Calculated properties

When FeAs3O6 in R3c is calculated with r²SCAN+U, the density ρ is 4.29 g cm⁻³.
When rocksalt MgSe is calculated with HSEsol, the calculated E_gap is 2.66 eV. As measured, MgSe (zincblende, F-43m) has a band gap of 4.0 eV.
We ran r²SCAN+rVV10 on LuCuGeSe4 in Imma and found that its V/N is 23.1 Å3/atom.
When Fr2KYCl6 in Fm-3m is calculated with HSE06, the magnetic moment per atom is 0.00 Bohr magnetons per atom.
We ran r²SCANh on Li3TlO2 in C2/m and found that its formation energy is -1.63 eV per atom.
When Cs3HS2O8 in C2/m is calculated with r2SCAN, the density ρ is 3.88 g cm⁻³, the decomposition energy ΔEd (compound minus competing phases) is 2 meV atom⁻¹ and the cohesive energy of the solid is 4.22 eV per atom.
When LiCo3O5 in P-1 is calculated with r²SCAN+U, the formation energy is -1.36 eV per atom.
When MnAs in Fm-3m is calculated with HSE06, the calculated E_gap is 0.00 eV. When MnAs (P63/mmc) is measured, the band gap is 0 eV (a metal, no gap).
When LaCr3O6 in C2/m (double counting: following, kelvin: 600) is calculated with PBEsol+DMFT at 600 K, paramagnetic, the Eg (DMFT, paramagnetic) is 2.5 eV, the largest screened local moment along one axis from paramagnetic DMFT is 2.9 Bohr magnetons and the maximum DMFT instantaneous local moment √⟨m_z²⟩ is 3.05 Bohr magnetons.
When Mn2CoH4Cl in I4mm is calculated with r²SCAN+rVV10, the V/N is 12.8 Å3/atom.
When Li4SiBr8 in P-42m is calculated with r2SCAN, the magnetic moment per atom is 0.00 Bohr magnetons per atom.
We ran r²SCAN+rVV10 on KCdSb in P63/mmc and found that its density ρ is 4.52 g cm⁻³, its decomposition energy ΔEd (compound minus competing phases) is 29 meV atom⁻¹ and its cohesive energy of the solid is 2.17 eV per atom.
When YPdSn in P-62m is calculated with PBE, the formation energy is -0.94 eV per atom.
When CsFeO2 in Pnma is calculated with r²SCAN+U+rVV10, the V/N is 18.6 Å3/atom.
When Sr2PI in R-3m is calculated with r²SCAN+rVV10, the magnetic moment per atom is 0.00 Bohr magnetons per atom.
We ran PBE on LaMnN2 in I-42d and found that its density ρ is 6.66 g cm⁻³, its decomposition energy ΔEd (compound minus competing phases) is 165 meV atom⁻¹, its cohesive energy of the solid is 5.36 eV per atom and its Fermi-level density of states is 0.25 per eV per atom.
When TaWB2 in Amm2 is calculated with r2SCAN, the formation energy is -0.64 eV per atom.
When W4Fe3Co2Si3 in Amm2 is calculated with r2SCAN, the magnetic moment per atom is 0.62 Bohr magnetons per atom.
We ran r2SCAN on cubic LaMn7O12 and found that its V/N is 10.4 Å3/atom.
We ran r2SCAN on HgMn2O4 in I41/amd and found that its calculated minimum direct band gap is 1.00 eV.
We ran r²SCAN+rVV10 on ThTe2 in I4_1/amd and found that its magnetic moment per atom is 0.00 Bohr magnetons per atom.
We ran r2SCAN on LiRhSn4 in I4/mcm and found that its magnetic moment per atom is 0.00 Bohr magnetons per atom.
When TbAgTe2 in P-421m is calculated with HSE06 (remark: 4f levels left out), the calculated E_gap is 1.42 eV.
We ran r2SCAN on TiMoB4 in P6/mmm and found that its density ρ is 6.03 g cm⁻³, its decomposition energy ΔEd (compound minus competing phases) is 71 meV atom⁻¹, its cohesive energy of the solid is 6.56 eV per atom and its Fermi-level density of states is 0.36 per eV per atom.